## MgNi2Ga (space group Fm-3m)
r2SCAN meta-GGA results
net magnetic moment: 0.0 μB/atom

## LaCo$_2$Ge$_2$ (space group I4/mmm)
r2SCAN meta-GGA results
volume: 17 Å³/atom

## VGa$_4$ (space group Im$\bar{3}$m), (110) face
r2SCAN meta-GGA results
surface energy: 0.9 J/m2

## Ra$_2$ScRh$_3$ (space group Immm)
r2SCAN meta-GGA results
volume: 28 Å³/atom

## cubic BN doped with beryllium to a concentration of 10^18.7 cm⁻³ and annealed at 575 °C after growth at 1700 °C, anion share 1 and a hydrogen pressure of 10^−3.5 bar
HSE06 (33% exact exchange in cubic BN) defect energies in mass action results
remark: hydrogen from H2 or its compound with the anion, whichever gives it the lower chemical potential
log10 of the holes per cm³: 17.40
supersaturation: 0.0265 eV

## BaZnBr$_4$ (space group Pnna)
a hybrid's calculation of manganese's light (HSE06 ΔSCF on r2SCAN+U's structure, scaled to measurement) results
energy of Mn²⁺'s emission: 2.25 eV

## cubic ErNi₂Sn (space group Fm3̄m)
r2SCAN meta-GGA results
remark: 4f moments left out
net magnetic moment: 0.0 μB/atom

## Li3OCl (space group Pm-3m)
HSE06 hybrid DFT results
calculated least direct gap: 6.42 eV

## NV (charge state −1, cap/side/back = C/Ge/Sn) in zinc-blende SiC with strain components (0%, +2%, +2%)
VASP (PBE) results
zero-field splitting D: 1651 MHz
rhombic splitting E: 21.5 MHz
contact coupling a of ¹³C at C1: 72.1 MHz
dipolar coupling b of ¹³C at C1: 19.4 MHz

## PtHg$_2$ (space group P4/mmm), (110) face
DFT (PBE) results
surface energy: 0.6 J/m2

## YAgSn (space group P6$_3$mc)
r2SCAN meta-GGA results
volume: 24 Å³/atom

## ZnTe doped to 10^19.66 cm⁻³ with phosphorus and grown at 1000 °C with the anion chemical potential a fraction 0.22 of the way from the anion-poor to the anion-rich limit
Our DFT code (r2SCAN) results
log10 of the holes per cm³: 19.66
acceptor level: 0.0447 eV
log10 of the solubility per cm³: 20.43
supersaturation: -0.442 eV

## Cd$_2$Ta$_2$O$_7$ (space group Fd$\bar{3}$m)
HSE06 hybrid DFT results
calculated band gap: 3.7 eV
measured: band gap = 3.35 eV

## SrHgO$_2$ (space group R$\bar{3}$m)
HSE06 hybrid DFT results
calculated band gap: 4.0 eV

## CuGeI3 (space group P21/m)
r2SCAN+rVV10 results
formation energy: -0.2 eV/atom

## YRh$_6$P$_4$ (space group P$\bar{6}$)
r2SCAN meta-GGA results
volume: 14 Å³/atom